Simulation summary

According to r²SCAN0, BaNd2Ti3O10 (space group P21/m, No. 11) (remark: it relaxed far from the starting structure) has a mean atomic volume of 12.9 A^3/atom. Measurements on it find a volume of 12.99 Å³/atom (diffraction).